DFT results

HfZrN2 in P-6m2 / GGA-PBEsol (remark: doubtful: it includes the strain energy of another functional's geometry) / ΔEf: -1.9 eV/atom
Sr2MgB2O6 in C2/m / PBE0@PBE / computed band-gap energy: 7.4 eV [experimental value: optical gap = 7.21 eV (single crystal, UV cut-off edge in transmission)]
MnP-type platinum silicide, (001) face, 11.8 Å thin film / GGA-PBEsol / average nearest-neighbour interatomic distance: 2.405 angstrom / distance between the top and bottom atomic planes of the slab: 10.85 angstrom / shortest interatomic distance d_min: 2.366 angstrom
LaYNb2O8 in P2 / SevenNet-l3i5 (machine-learned potential) / compression modulus: 134 GPa